Simulation summary

[optB88-vdW] Al2 B1 Rh6 (111) in Fm-3m, no. 225, 13.5 Å slab: calculated bandgap = 0.00 eV
[hybrid DFT (HSE06)] Sr4ZnIn in P4/mmm: calculated bandgap = 0.00 eV
[rMS-RPBEl] N5 V3 in Cmcm, no. 63 (remark: doubtful: the gap is so narrow that the bands may be crossed or inverted): calculated bandgap = 0.08 eV
[HISS] Nb2 Rh1 (101) in I4/mcm, no. 140, 4.0 Å slab: calculated bandgap = 0.00 eV
[hybrid DFT (HSE06)] Au1 Ga2 La1 Pt1 (110) in P4/nmm, no. 129, 8.7 Å slab: calculated bandgap = 0.00 eV
[DFT (r2SCAN)] Ag2 Al4 Ga1 (11-20) in R-3m, no. 166, 6.0 Å slab: calculated bandgap = 0.00 eV
[DFT (LDA)] Mg2Y in I41/amd: calculated bandgap = 0.00 eV
[hybrid DFT (HSE06)] Ge2 I6 Mg1 in C2/m, no. 12, two-dimensional crystal, 1 monolayer: calculated bandgap = 3.01 eV
[DFT (LDA)] Al1 Mg1 Pt2 in P4/mmm, no. 123: calculated bandgap = 0.00 eV
[hybrid DFT (HSE06)] TiTaWAl, (110) film, about 12 Å thick, with Ga for the outermost Al: calculated bandgap = 0.00 eV
[PBEsol+D3(BJ)] Cl6 Cs2 In1 K1 in Fm-3m, no. 225: calculated bandgap = 3.45 eV
[hybrid DFT (HSE06)] Pd1 Pt1 Zn4 in C2/m, no. 12: calculated bandgap = 0.00 eV
[r2SCAN+rVV10] Co1 Nb2 Si2 in C2/m, no. 12: calculated bandgap = 0.00 eV
[HSE06+D3] Ca2PbI6 in P-31m: calculated bandgap = 4.11 eV
[hybrid DFT (HSE06)] Mg1 Pb3 S3 Se1 (010) in Cm, no. 8, 10.2 Å slab: calculated bandgap = 1.32 eV
[LDA+SOC] Ge1 Ir1 Zn2 (0001) in P63/mmc, no. 194, 16.4 Å slab: calculated bandgap = 0.00 eV
[hybrid DFT (HSE06)] Sr2ScO3Cl in P4/nmm, (100) surface, 4.1 Å film: calculated bandgap = 4.50 eV
[PBEsol+DMFT] Ni2 Pt2 Sc1 Zn1 in Imm2, no. 44: calculated bandgap = 0.00 eV
[HSEsol] Ca2PtPd in Fm-3m: calculated bandgap = 0.00 eV
[DFT (r2SCAN)] Cs2Li3I5 in C2/m, (010) surface, 7.0 Å film: calculated bandgap = 4.19 eV
[HSE12s] Fe1 Nb3 Ta2 in Cm, no. 8: calculated bandgap = 0.00 eV
[HSE06+D3] ZnPS3 in R-3, sheet, 1 layer: calculated bandgap = 3.45 eV; vs measured: ZnPS3 (C2/m): optical gap = 3.3 eV (taking the gap as direct, at room temperature, from a Tauc plot of absorption, on a single crystal)
[hybrid DFT (HSE06)] Mn1 Re1 Si2 Sr2 in P-4m2, no. 115: calculated bandgap = 0.00 eV
[DFT-PBEsol] Mo1 Nb1 W2 (010) in Immm, no. 71, 6.7 Å slab: calculated bandgap = 0.00 eV